Simulation summary

HgNi (space group Pm3̄m) by vdW-DF3-opt2 => average volume per atom 15.0 Å³/atom; vs observed: HgNi (P4/mmm): volume = 13.98 Å³/atom (diffraction)
SnP (space group C2/m) by optB88-vdW => average volume per atom 26.5 Å³/atom